[PBE+D3(BJ)] Sn3ZnO4 (Pmm2): mean atomic volume = 17.4 Å3/atom
[PBE] Nb3CN2 (Pmmm): mean atomic volume = 11.0 Å3/atom
[PBEsol] Sn2TiZrS8 (C2/m), -1.2% biaxial strain in the (001) plane: mean atomic volume = 21.7 Å3/atom
[PBE] SiPSe3 (P21/c): mean atomic volume = 27.0 Å3/atom
[EAM (force field)] L12 AlZr3: mean atomic volume = 22.4 Å3/atom; vs experiment: volume = 21.18 Å³/atom (diffraction)
[LDA] dipotassium sodium hexafluoroaluminate (Fm-3m), -0.75% biaxial strain in the (111) plane: mean atomic volume = 12.2 Å3/atom; vs experiment: unstrained K2NaAlF6 (Fm-3m): volume = 13.36 Å³/atom (diffraction)
[LDA] CZTSe (Fmm2): mean atomic volume = 22.1 Å3/atom; vs experiment: Cu2ZnSnSe4 (I-42m): volume = 22.93 Å³/atom (diffraction)
[PET-OMAD-S (machine-learned potential)] TiGeSiO6 (P2), -2% uniaxial strain along [010]: mean atomic volume = 16.6 Å3/atom
[PET-OMAD-S (machine-learned potential)] sphalerite-type cadmium telluride, +2.4% biaxial strain in the (001) plane: mean atomic volume = 34.7 Å3/atom; vs experiment: unstrained CdTe (F-43m): volume = 34.01 Å³/atom (diffraction)
[PBE+D3(BJ)] B2AlAsSb2 (P3m1): mean atomic volume = 19.5 Å3/atom
[PBE+D3(BJ)] PAsO4 (Pnma): mean atomic volume = 12.9 Å3/atom; vs experiment: volume = 12.71 Å³/atom (diffraction)
[PBEsol] MgZn3S2Se2 (P3m1), +1% uniaxial strain along [1-100]: mean atomic volume = 21.7 Å3/atom
[PBE] Mn4ZnO8 (C2/m): mean atomic volume = 11.4 Å3/atom
[PET-OMat-S+D3(BJ) (machine-learned potential)] hydrogen sulfide (P42nm): mean atomic volume = 13.8 Å3/atom; vs experiment: H2S (P42): volume = 15.50 Å³/atom (diffraction)
[PBE+D3(BJ)] t-tellurium, -2.25% biaxial strain in the (0001) plane: mean atomic volume = 31.1 Å3/atom; vs experiment: unstrained Te (P3221): volume = 33.77 Å³/atom (diffraction)
[r2SCAN] Zr3Y (Pm-3m): mean atomic volume = 25.1 Å3/atom
[MACE-MPA-0 (machine-learned potential)] NiTi7Si8 (Pm): mean atomic volume = 14.4 Å3/atom
[r2SCAN] rock-salt indium monoselenide (Fm-3m): mean atomic volume = 25.2 Å3/atom
[revTPSS] SnSi2C3 (P3m1): mean atomic volume = 12.6 Å3/atom
[LDA] GeSb2Se2Te2 (R-3m): mean atomic volume = 26.3 Å3/atom
[MACE-MPA-0 (machine-learned potential)] Ti2SiO6 (C2): mean atomic volume = 17.3 Å3/atom
[PBEsol] Na4CuPdF8 (P-1): mean atomic volume = 12.8 Å3/atom
[PBE] B1 hafnium nitride: mean atomic volume = 11.7 Å3/atom; vs experiment: volume = 11.53 Å³/atom (diffraction)
[r2SCAN] WMoN (R3m), at 4.5 GPa: mean atomic volume = 11.9 Å3/atom